DFT results

When HgPt4Te3 in R-3m is calculated with r²SCAN, the volume is 23.2 Å³ per atom.
We ran r2SCAN+U+rVV10 on Co2(SeO3)(TeO3) in No. 146 and found that its volume is 13.8 Å³ per atom.
We ran r²SCAN on Zr5C3N2 in No. 166 and found that its volume is 12.7 Å³ per atom.
We ran r²SCAN on Ni6IrSb in No. 225 and found that its volume is 12.1 Å³ per atom.
When Ga2P2HF in No. 31 is calculated with r2SCAN+rVV10, the volume is 17.7 Å³ per atom.
We ran r²SCAN on Sr3MoO6 in No. 14 and found that its volume is 14.7 Å³ per atom.
We ran r2SCAN+rVV10 on Ca2Y2HfSi3O13 in No. 2 and found that its volume is 11.8 Å³ per atom.
When Y2O2Se in No. 164 is calculated with r²SCAN, the volume is 17.3 Å³ per atom.
We ran r²SCAN on YFe2Co5B2 in No. 65 and found that its volume is 11.3 Å³ per atom.
We ran HSE06+D3 on InAsSe3 in No. 36 and found that its volume is 23.3 Å³ per atom.
We ran r2SCAN+rVV10 on Cs2AuTl2In3Ga in No. 44 and found that its volume is 31.8 Å³ per atom.
In experiments on NdOBr (P4/nmm), the volume is 20.49 Å³/atom (diffraction). When NdOBr in No. 129 is calculated with r²SCAN, the volume is 22.0 Å³ per atom.
We ran r²SCAN on Sc3Ti13C8 in Pm-3m and found that its volume is 13.8 Å³ per atom.
When La2CoScO6 in P21/c is calculated with r²SCAN, the volume is 12.0 Å³ per atom.
When Tl2SrO4 (Pnma) is measured, the volume is 14.30 Å³/atom (diffraction). When Tl2SrO4 in No. 62 is calculated with r²SCAN, the volume is 14.5 Å³ per atom.
We ran r2SCAN+rVV10 on Cs2CaZrO4 in No. 13 and found that its volume is 17.4 Å³ per atom.